formula & symmetry & case & expt. & functional & remark & result \\
\hline
ordered K$_{0.5}$Na$_{0.5}$Ta$_{0.5}$Nb$_{0.5}$S$_3$ & P1, triclinic & - & - & DFT (LDA) & doubtful: it includes the strain energy of another functional's geometry & energy of mixing from KNaNb2S6 and KNaTa2S6 in the Cm structure 0.360 meV/atom \\
OsO2Cl2 & - & neutral Cl-on-Os antisite in a sheet, 20-atom cell & - & HSE12s+SOC & doubtful & density of states within about 0.4 eV of the Fermi level 0.300 states/eV per atom \\
InGaAlP3 & Cmc21 & (110) surface, 11.6 Å film & - & DFT-HSE06 & - & electron affinity 3.56 eV \\
Zr2VPt & P4/mmm & neutral Pt vacancy, 32-atom cell & - & r2SCAN+rVV10 & - & density of states within about 0.4 eV of the Fermi level 0.735 states/eV per atom; spin polarisation near the Fermi level -39.21 %; net spin moment of the cell 13.26 μB; largest spin moment on one atom 2.011 μB \\
Y2ScGaN & P4/mmm & neutral Ga vacancy, 30-atom cell, from the pure elements & - & DFT-HSE06 & doubtful: it includes the strain energy of another functional's geometry & defect formation energy 3.63 eV \\
Ni$_7$Pt$_3$Fe$_4$ & P4/mmm, tetragonal & Mn replacing Ni (site 1 of 4), dopant: Mn, 14.3% & - & DFT-PBEsol & - & density of states within about 0.4 eV of the Fermi level 1.125 states/eV per atom; spin polarisation near the Fermi level -23.39 %; net spin moment of the cell 16.51 μB; largest spin moment on one atom 2.721 μB \\
Ga$_6$Y(101) surface & P4/nbm, tetragonal & 11.6 Å thin film & - & DFT (LDA) & doubtful & density of states within about 0.2 eV of the Fermi level 0.309 states/eV per atom \\
Bi$_7$La$_3$ & Cmmm, orthorhombic & - & - & DFT-PBEsol & - & volume 30.5 Å³ per atom \\
IrZrP(10-10) surface & P-62m, hexagonal & 5.5 Å thin film & - & DFT-r2SCAN & - & mean distance to the nearest neighbour 2.486 Å; distance between the film's outermost nuclei 4.335 Å; shortest distance between two atoms 2.393 Å \\
ZnCr$_2$C(11-20) surface & R-3m, rhombohedral & 8.4 Å thin film & - & DFT-r2SCAN & - & mean distance to the nearest neighbour 2.108 Å; distance between the film's outermost nuclei 7.318 Å; shortest distance between two atoms 1.927 Å \\
NbRh5Si & P4/mmm & - & - & WC & - & density of states within about 0.4 eV of the Fermi level 0.748 states/eV per atom \\
Mo$_2$NbVO$_{10}$ & P4mm, tetragonal & neutral O self-interstitial, cell size N$_{atoms}$ = 28 & - & HSE03 & - & net spin moment of the cell 2 μB; largest spin moment on one atom 0.764 μB \\
NiAl5 & I4/mcm & Sn substituting for Al (10-fold site), 1 in 40 & - & PET-MAD-S 1.6 (machine-learned potential) & - & substitution energy 1.20 eV \\
ThNI & - & Br replacing I in a sheet, dopant: Br, 12.5% & - & r2SCAN+rVV10 & - & calculated widest gap near the Fermi level 3.193 eV; calculated gap between filled and empty levels 3.193 eV \\
AuInBi & P63mc & (11-20) surface, 6.7 Å film & - & DFT-PBEsol & - & surface energy 0.58 J/m² \\
Ni$_3$Pt$_2$Co$_3$ & P-4m2, tetragonal & Fe replacing Co (next to 2 Co, 6 Ni and 4 Pt), 1 of 12 replaced & - & DFT-PBEsol & - & lattice constant a 3.620 Å; lattice constant c 7.166 Å; mean distance from the doped site to its 12 nearest neighbours 2.558 Å; change in volume per atom 0.208 % \\
Bi2O2Te & I4/mmm & Ge substituting for Te, 1 in 5 & - & r2SCAN+SOC & - & calculated gap between filled and empty levels 0.145 eV \\
ordered ZnS$_{0.2}$Se$_{0.6}$Te$_{0.2}$ & R3m, rhombohedral & - & - & r2SCAN+rVV10+SOC & - & mean electron mass 0.13 electron masses \\
Sn$_6$Ir$_4$Zr & - & (001)-oriented film, thickness t ≈ 10 Å (ordered-cell indices) & - & DFT-r2SCAN & - & density of states within about 0.2 eV of the Fermi level 0.467 states/eV per atom \\
V$_2$Pd$_3$S$_8$ & P-3m1, trigonal & - & - & r2SCAN+D3(BJ) & - & energy of formation -0.72 eV per atom \\
Rh(0001) surface & R-3m, rhombohedral & 19.6 Å thin film & - & DFT-HSE06 & - & density of states within about 0.2 eV of the Fermi level 0.993 states/eV per atom \\
GaPtV$_6$ & Pm-3, cubic & Zn replacing Ga, 1 of 4 replaced & - & DFT-HSE06 & - & density of states within about 0.4 eV of the Fermi level 0.698 states/eV per atom \\
CrNb$_2$TaN$_2$(100) surface & P4/nmm, tetragonal & 9.2 Å thin film & - & DFT-r2SCAN & - & density of states within about 0.2 eV of the Fermi level 0.589 states/eV per atom \\
Pt$_6$Ba$_2$BSb & R-3m, rhombohedral & neutral Ba self-interstitial, 30-atom simulation cell, with respect to the elemental phases & - & rev-vdW-DF2 & doubtful: it includes the strain energy of another functional's geometry & defect formation energy 2.00 eV \\
ordered In$_{0.8}$Al$_{0.2}$P$_{0.6}$Sb$_{0.4}$ & Imm2, orthorhombic & - & - & DFT-r2SCAN & - & hole mass (harmonic mean over directions) 0.132 m_e \\
PtFeMnTi(110) surface & F-43m, cubic & 4.2 Å thin film & - & optPBE-vdW & doubtful & net moment 0.71 μB per atom \\
corundum-type V$_2$O$_3$(11-20) surface & R-3c, rhombohedral & 9.5 Å thin film & - & DFT-PBEsol & - & density of states within about 0.2 eV of the Fermi level 0.509 states/eV per atom; spin polarisation near the Fermi level 34.21 %; largest spin moment on one atom 1.008 μB \\
Hg$_2$CdS$_2$Se & C2, monoclinic & neutral Hg self-interstitial, 24-atom simulation cell, with respect to the elemental phases & - & rVV10 & - & defect formation energy 1.82 eV \\
SrPt2In3 & Cmcm & (110) surface, 13.5 Å film & - & DFT-r2SCAN & - & surface energy 0.88 J/m² \\
Ti$_2$WZr$_2$C$_5$ & R3m, rhombohedral & P replacing C (next to 3 Ti and 3 W), 1 of 20 replaced & - & DFT-r2SCAN & - & lattice constant a 3.208 Å; lattice constant c 39.05 Å; mean distance from the doped site to its 6 nearest neighbours 2.415 Å; change in volume per atom 2.699 % \\
BeGeN$_2$(010) surface & Pna2$_1$, orthorhombic & 5.9 Å thin film & bulk BeGeN2 (Pmc21): band gap 4.9 eV (powder, diffuse reflectance) & HISS+SOC & - & calculated smallest direct gap 4.556 eV \\
zircon-type CrTmO$_4$ & - & - & - & N12-SX & doubtful: the run may have ended in a false, metastable or unconverged electronic or spin state & net moment 0.50 μB per atom \\